First-principles data

Pt3Ni2Fe (Cmmm) | DFT-r2SCAN | maximum on-site magnetic moment: 3.46 μB | net magnetization: 0.93 T | abs(P(EF)): 49 % | energy gain of the FM state over the most stable alternative spin configuration: 48 meV per magnetic atom
FeBiO4 (Cmmm) | r²SCAN+U | maximum on-site magnetic moment: 4.00 μB | net magnetization: 0.00 T | energy gain of the FM state over the most stable alternative spin configuration: -71 meV per magnetic atom
Cm3TaO7 (C2221) | DFT-r2SCAN | maximum on-site magnetic moment: 6.43 μB | net magnetization: 0.00 T | energy gain of the FM state over the most stable alternative spin configuration: -21 meV per magnetic atom
Ni2Sb (P4/nmm) | DFT-r2SCAN (remark: the magnetic order is undecided) | maximum on-site magnetic moment: 0.24 μB | net magnetization: 0.00 T | abs(P(EF)): 0.00 % | energy gain of the FM state over the most stable alternative spin configuration: -1 meV per magnetic atom
Fe9LaSi4 (I4/mcm) | DFT-r2SCAN | maximum on-site magnetic moment: 2.57 μB | net magnetization: 1.33 T | abs(P(EF)): 5 % | energy gain of the FM state over the most stable alternative spin configuration: 6 meV per magnetic atom
Zr3Ca2Ge4 (Pnma) | DFT-r2SCAN | maximum on-site magnetic moment: 0.38 μB | net magnetization: 0.00 T | abs(P(EF)): 0.00 % | energy gain of the FM state over the most stable alternative spin configuration: -4.4 meV per magnetic atom
zinc-blende cobalt mononitride | DFT-r2SCAN | maximum on-site magnetic moment: 1.12 μB | net magnetization: 0.00 T | abs(P(EF)): 0.00 % | energy gain of the FM state over the most stable alternative spin configuration: -37 meV per magnetic atom
Bi2NiTi4 (I4/mcm) | DFT-r2SCAN | maximum on-site magnetic moment: 0.50 μB | net magnetization: 0.00 T | abs(P(EF)): 0.00 % | energy gain of the FM state over the most stable alternative spin configuration: -13 meV per magnetic atom
perovskite TiYO3 (Pnma) | DFT-r2SCAN | maximum on-site magnetic moment: 0.65 μB | net magnetization: 0.20 T | energy gain of the FM state over the most stable alternative spin configuration: 10 meV per magnetic atom [expt.: ordered moment 0.77 μB (powder, for Ti, low temperature, neutron diffraction), saturation moment per atom 0.16 μB (orthorhombic GdFeO3-type perovskite, single crystal, magnetometry)]
KBa15Sr7GdAs16 (P1) | r²SCANh | maximum on-site magnetic moment: 7.07 μB | net magnetization: 0.05 T
NbSc3O (Pm-3m) | DFT-r2SCAN | maximum on-site magnetic moment: 0.60 μB | net magnetization: 0.14 T | abs(P(EF)): 45 % | energy gain of the FM state over the most stable alternative spin configuration: 25 meV per magnetic atom
Re10Ta5TiN24 (C2) | DFT-r2SCAN (remark: the magnetic order is undecided) | maximum on-site magnetic moment: 0.22 μB | net magnetization: 0.04 T | abs(P(EF)): 34 %
Ti5Re3Ru (I4mm) | DFT-r2SCAN (remark: the magnetic order is undecided) | maximum on-site magnetic moment: 0.53 μB | net magnetization: 0.11 T | abs(P(EF)): 8 % | energy gain of the FM state over the most stable alternative spin configuration: 1 meV per magnetic atom
CrBaP (P4/nmm) | r²SCAN+rVV10 | maximum on-site magnetic moment: 3.04 μB | net magnetization: 0.00 T | abs(P(EF)): 0.00 % | energy gain of the FM state over the most stable alternative spin configuration: -277 meV per magnetic atom
Mg8Hg4Ti8O11 (P-3m1) | DFT-r2SCAN (remark: the magnetic order is undecided) | maximum on-site magnetic moment: 0.64 μB | net magnetization: 0.00 T | abs(P(EF)): 0.00 % | energy gain of the FM state over the most stable alternative spin configuration: -1 meV per magnetic atom
monoclinic CuO (C2/c) | r²SCAN+U | maximum on-site magnetic moment: 0.64 μB | net magnetization: 0.00 T [expt.: ordered moment 0.65 μB (for Cu)]
Sn2Zr7N6 (P-3m1) | DFT-r2SCAN (remark: the magnetic order is undecided) | maximum on-site magnetic moment: 0.07 μB | net magnetization: 0.03 T | abs(P(EF)): 32 %
Pd2Co (P63/mmc) | DFT-r2SCAN | maximum on-site magnetic moment: 2.26 μB | net magnetization: 0.77 T | abs(P(EF)): 71 % | energy gain of the FM state over the most stable alternative spin configuration: 7.9 meV per magnetic atom
MoTa3S6 (P63/mcm) | r²SCAN+rVV10 | maximum on-site magnetic moment: 1.44 μB | net magnetization: 0.00 T | abs(P(EF)): 0.00 % | energy gain of the FM state over the most stable alternative spin configuration: -7 meV per magnetic atom
Al2Mn3Si3O12 (Ia-3d) | r²SCAN+U (remark: the magnetic order is undecided) | maximum on-site magnetic moment: 4.36 μB | net magnetization: 0.00 T | energy gain of the FM state over the most stable alternative spin configuration: -3 meV per magnetic atom
W8Cr7MnSr16O48 (I4/m) | r²SCAN+U (remark: the magnetic order is undecided) | maximum on-site magnetic moment: 4.11 μB | net magnetization: 0.06 T | abs(P(EF)): 100 % | energy gain of the FM state over the most stable alternative spin configuration: -92 meV per magnetic atom
TlFeCo2 (Cmcm) | DFT-r2SCAN | maximum on-site magnetic moment: 3.07 μB | net magnetization: 1.36 T | abs(P(EF)): 45 % | energy gain of the FM state over the most stable alternative spin configuration: 34 meV per magnetic atom
Ti4Fe3CaO12 (Im-3) | r²SCAN+U (remark: the magnetic order is undecided) | maximum on-site magnetic moment: 3.42 μB | net magnetization: 0.67 T | energy gain of the FM state over the most stable alternative spin configuration: 0.0 meV per magnetic atom [expt.: ordered moment 3.78 μB (for Fe, 1.5 K, neutron powder diffraction)]
Cu4CaO5 (Pmmn) | r²SCAN+U+rVV10 | maximum on-site magnetic moment: 0.65 μB | net magnetization: 0.00 T | energy gain of the FM state over the most stable alternative spin configuration: -127 meV per magnetic atom
CoLa2LiO6 (R-3) | r²SCAN+U | maximum on-site magnetic moment: 1.66 μB | net magnetization: 0.00 T | energy gain of the FM state over the most stable alternative spin configuration: -6 meV per magnetic atom
Ti3Cr7La7Ba3O30 (P1) | r²SCAN+U (remark: the magnetic order is undecided) | maximum on-site magnetic moment: 2.37 μB | net magnetization: 0.06 T | energy gain of the FM state over the most stable alternative spin configuration: -51 meV per magnetic atom
Be3Cr3C (Fd-3m) | DFT-r2SCAN | maximum on-site magnetic moment: 1.65 μB | net magnetization: 0.00 T | abs(P(EF)): 0.00 % | energy gain of the FM state over the most stable alternative spin configuration: -66 meV per magnetic atom
Sn4MnTi (P6222) | DFT-r2SCAN | maximum on-site magnetic moment: 3.66 μB | net magnetization: 0.27 T | abs(P(EF)): 12 % | energy gain of the FM state over the most stable alternative spin configuration: 46 meV per magnetic atom
RuCo2 (Cmcm) | DFT-r2SCAN | maximum on-site magnetic moment: 1.73 μB | net magnetization: 0.00 T | abs(P(EF)): 0.00 % | energy gain of the FM state over the most stable alternative spin configuration: -25.1 meV per magnetic atom
vanadium monosulfide (P42/mcm) | r²SCAN+rVV10 | maximum on-site magnetic moment: 2.36 μB | net magnetization: 0.00 T | energy gain of the FM state over the most stable alternative spin configuration: -199 meV per magnetic atom
Pd2Nb3Se2S4 (R3m) | DFT-r2SCAN | maximum on-site magnetic moment: 0.06 μB | net magnetization: 0.01 T | abs(P(EF)): 1 %
ZrMg22Tb6 (R3m) | DFT-r2SCAN (remark: 4f moments left out) | maximum on-site magnetic moment: 0.44 μB | net magnetization: 0.03 T | abs(P(EF)): 1 %